Computed values

## 8H-SiC in P63mc, +1.6% biaxial strain in the (10-10) plane, other dimensions held
GFN1-xTB (tight binding) results
electron effective mass: 0.53 m_e
observed: unstrained SiC (alpha, wurtzite, P63mc): electron mass = 0.6 m_e (300 K)

## indium scandium aluminum nitride (In2ScAlN4) in Cm, +2% axial strain along [100] at fixed cross-section
WC results
electron effective mass: 0.18 m_e

## SnSi2Ge3 in Imm2, -3% uniaxial strain along [010]
GFN1-xTB (tight binding) results
energy relative to the unstrained cell: 6.960 meV/atom
uniaxial stress, positive in tension: -3.072 GPa

## vanadium oxide (V2O5) in P2_1/c
r2SCAN meta-GGA results
volume: 13.9 Å³/atom
observed: V2O5 (Pmmn): volume = 12.65 Å³/atom (diffraction)